Simulation summary

- monoclinic CdNbI$_{4}$ (C2/m, no. 12), on the lattice of VCdI4: optB88-vdW calculated band gap 0.00 eV
- rhombohedral ordered ZrPtSn$_{0.5}$Si$_{0.5}$ (R3m, no. 160), on the lattice of Zr2Pt2GeSi: PBEsol calculated band gap 1.19 eV
- Bi4SOSe2Cl4 (Cm): DD-PBE0 calculated band gap 2.21 eV
- KAg2PSe4 (I-42m): CAM-B3LYP+SOC calculated band gap 4.19 eV
- monoclinic ScAsO$_{4}$ (P2$_{1}$/c, no. 14): HSE12 calculated band gap 4.33 eV
- orthorhombic ordered HgSe$_{0.75}$S$_{0.25}$ (Amm2, no. 38), at 2 GPa: HSEsol calculated band gap 0.00 eV
- CaLa2SnO (P4/mmm): HSE06 calculated band gap 0.00 eV
- trigonal Ti$_{2}$Sr$_{3}$GeO$_{9}$ (P$\bar{3}$m1, no. 164), on the lattice of Sr3Ti2SnO9: HISS calculated band gap 4.43 eV
- tetragonal NbLaO$_{4}$ (I4$_{1}$/amd, no. 141): HSE06 calculated band gap 5.68 eV [experimental value: NbLaO4 (monoclinic fergusonite, C2/c): band gap = 4.35 eV (powder, UV-vis diffuse reflectance)]
- orthorhombic WNb (Cmmm, no. 65), at 5 GPa: HSE06 calculated band gap 0.00 eV
- Ba4Hf3O10 (I4/mmm), +0.75% shear strain between [100] and [001]: HSE06 calculated band gap 5.18 eV
- orthorhombic Sr$_{3}$BrCl$_{5}$ (Amm2, no. 38): HSE06 calculated band gap 6.24 eV
- tetragonal GaAg$_{2}$LaS$_{4}$ (I$\bar{4}$, no. 82): HSE06 calculated band gap 2.61 eV
- cubic TlKCs$_{2}$Cl$_{6}$ (Fm$\bar{3}$m, no. 225): HSE06 calculated band gap 3.76 eV
- trigonal Cu$_{2}$MgSrSi$_{2}$ (P$\bar{3}$m1, no. 164), on the lattice of SrMgPt2Si2: HSE06 calculated band gap 0.00 eV
- monoclinic ThCdLi$_{2}$Te$_{4}$ (P2/m, no. 10): r2SCAN calculated band gap 1.10 eV